Simulation summary

1. TiNbN₂ (R3m): DFT-r2SCAN average volume per atom 13 Å³ per atom
2. Al₂PAs (P-4m2), +4.5% biaxial strain in the (001) plane: GFN1-xTB (tight binding) average volume per atom 22 Å³ per atom
3. elpasolite Cs2NaYF6 (Fm-3m): DFT (LDA) average volume per atom 17 Å³ per atom
4. rock-salt titanium nitride, +0.8% uniaxial strain along [111]: MEAM (force field) average volume per atom 10 Å³ per atom [experimental value: unstrained TiN (Fm-3m): volume 9.49 Å³/atom (diffraction)]
5. Ba2N (R-3m), +1.2% biaxial strain in the (0001) plane: MACE-MPA-0 (machine-learned potential) average volume per atom 37 Å³ per atom [experimental value: unstrained Ba2N (R-3m): volume 35.03 Å³/atom (293 K, diffraction)]
6. Al₂GaPAs₂ (Cm): PET-OMAD-S (machine-learned potential) average volume per atom 22 Å³ per atom
7. B₂NAs (P-4m2), +2% biaxial strain in the (001) plane: DFT-r2SCAN average volume per atom 10 Å³ per atom
8. TiAg3 (P4/mmm): DFT-r2SCAN average volume per atom 17 Å³ per atom
9. CsCl-type rhodium aluminide: LAK average volume per atom 14 Å³ per atom
10. calcite-type zinc carbonate, at 2.5 GPa: DFT-PBEsol average volume per atom 9 Å³ per atom [experimental value: ZnCO3 (R-3c) at ambient pressure: volume 9.39 Å³/atom (diffraction)]
11. ZnSiN2 (P3m1), -2% biaxial strain in the (0001) plane: PBE+D3(BJ) average volume per atom 10 Å³ per atom
12. 3C-SiC (F-43m), +1% uniaxial strain along [110]: EDIP (force field) average volume per atom 10 Å³ per atom [experimental value: unstrained SiC (F-43m): volume 10.35 Å³/atom (diffraction)]
13. HfC₂ (P6/mmm): DFT-PBEsol average volume per atom 9 Å³ per atom
14. B₂NP (P3m1): DFT-r2SCAN average volume per atom 9 Å³ per atom
15. antifluorite lithium selenide, at 6 GPa: r²SCAN+SOC average volume per atom 16 Å³ per atom [experimental value: Li2Se (Fm-3m) at ambient pressure: volume 18.05 Å³/atom (diffraction)]
16. rock-salt CaS (Fm-3m), -1.2% uniaxial strain along [001]: PBE+D3(BJ) average volume per atom 22 Å³ per atom [experimental value: unstrained CaS (Fm-3m): volume 23.03 Å³/atom (diffraction)]